Calculated properties

[PBEsol] TiHf3C4 [P4/mmm, #123]: cell volume per atom = 11.7 Å^3/atom
[PBE] Ti4HfN5 [Immm, #71]: cell volume per atom = 10.2 Å^3/atom
[r2SCAN] Sn3Si2GeO12 [P2, #3], at 5 GPa: cell volume per atom = 12.5 Å^3/atom
[PET-MAD-S 1.6+D3(BJ) (machine-learned potential)] Mo4S5Se3 [P3m1, #156], +2% biaxial strain in the (0001) plane: cell volume per atom = 19.4 Å^3/atom
[PBE] PtSr2O2S2 [I4/mmm, #139]: cell volume per atom = 18.6 Å^3/atom
[PET-OMat-S (machine-learned potential)] GeSiO4 [Cmmm, #65]: cell volume per atom = 8.9 Å^3/atom
[MACE-MPA-0 (machine-learned potential)] Pd3Ca2Ba2CdO8 [P4/mmm, #123]: cell volume per atom = 16.2 Å^3/atom
[LDA] rutile-type MgH2: cell volume per atom = 9.7 Å^3/atom; vs lab value: volume = 10.27 Å³/atom (diffraction)
[SevenNet-0 (machine-learned potential)] TaW3 [P2/m]: cell volume per atom = 16.6 Å^3/atom
[LDA] WGe2SiO8 [Immm, #71], +2.4% biaxial strain in the (001) plane: cell volume per atom = 9.9 Å^3/atom
[GFN1-xTB (tight binding)] ZrMo2ReS8 [P3m1], -2.4% biaxial strain in the (0001) plane (remark: doubtful: it relaxed to a cell whose proportions differ from the given one's by over 8%): cell volume per atom = 17.7 Å^3/atom
[LDA] SnAg3 [P-6m2, #187], at 10 GPa: cell volume per atom = 16.7 Å^3/atom; vs lab value: SnAg3 (Pmmn) at ambient pressure: volume = 18.49 Å³/atom (diffraction)
[MACE-MPA-0 (machine-learned potential)] Ni2CuO3 [Cmmm, #65]: cell volume per atom = 9.5 Å^3/atom
[PBEsol] B2 AlRh [Pm-3m, #221], at 7.5 GPa: cell volume per atom = 12.7 Å^3/atom
[WC] rutile HfO2 [P42/mnm]: cell volume per atom = 12.4 Å^3/atom; vs lab value: HfO2 (P21/c): volume = 11.53 Å³/atom (diffraction)
[r2SCAN] hexagonal VB2: cell volume per atom = 7.8 Å^3/atom; vs lab value: volume = 7.82 Å³/atom (diffraction)